Calculated properties

rhombohedral AlO3Sc [R32], under 8 GPa; revPBE; volume 10.1 Å³/atom; vs expt.: AlO3Sc (Pnma) at ambient pressure: volume = 9.30 Å³/atom (293 K, diffraction)
tetragonal Au2BrF [I41md]; PBE+D3(BJ) (remark: doubtful); mean electronic relative permittivity 6.693; long-wavelength refractive index (mean over directions) 2.587
cubic CdF3K [Pm-3m], same cell size and shape as KZnF3; LDA+U; theoretical band gap 2.76 eV
SbScSeTe2, two-dimensional (2D) nanosheet, uniaxial strain of -0.5% parallel to the shortest primitive vector; GGA-PBE (remark: doubtful); electron affinity 4.96 eV
NaW2O6 [Fm-3m]; r²SCAN; density of states within about 0.2 eV of the Fermi level 0.145 states/eV per atom
hcp Hf [P63/mmc]; GGA-PBEsol; lattice constant a 3.166 Å; lattice constant c 5.005 Å; density 13.64 g/cm³; mean distance to the nearest neighbour 3.099 Å; vs expt.: a = 3.195, c = 5.051 Å (α), density = 13.28 g/cm³ (hexagonal, 293 K)
33R-SiC [R3m], +0.8% uniaxial strain along [0001]; HSE; theoretical smallest direct gap 4.123 eV; vs expt.: unstrained SiC (cubic, F-43m): smallest direct gap = 6.0 eV (300 K)
monoclinic CoPt2RuSi4 [Pm]; PET-OMat-S (machine-learned potential); lowest optical phonon at the zone centre (negative if imaginary) 84.25 cm⁻¹
Sr2HfSnO6 [P4/mmm]; GGA-PBEsol; density 6.950 g/cm³; mean distance to the nearest neighbour 2.202 Å; lattice constant a 4.090 Å; lattice constant c 8.121 Å; mean distance from the Sn site to its 6 nearest neighbours 2.037 Å
rhombohedral MoN3TaW [R3]; SevenNet-0 (machine-learned potential); bulk modulus 317 GPa
trigonal AlAsGaN [P3m1]; GGA-PBEsol; energy of formation -0.38 eV/atom
hexagonal Co6ErGe6 [P6/mmm]; GGA-PBE; volume 13.5 Å³/atom
Hf2S3Te3, two-dimensional (2D) nanosheet, both in-plane lattice constants changed by +3%; GGA-PBE; density of states within about 0.2 eV of the Fermi level 0.187 states/eV per atom
In2TeS [R-3m]; LDA; volume 25.1 Å³/atom
hexagonal BiInNi4 [P-6m2]; GGA-PBEsol; volume 14.1 Å³/atom
orthorhombic NiRu3Si8 [Pmmm]; MACE-MPA-0 (machine-learned potential) (remark: doubtful: it relaxed to a cell whose proportions differ from the given one's by over 8%); volume 14.5 Å³/atom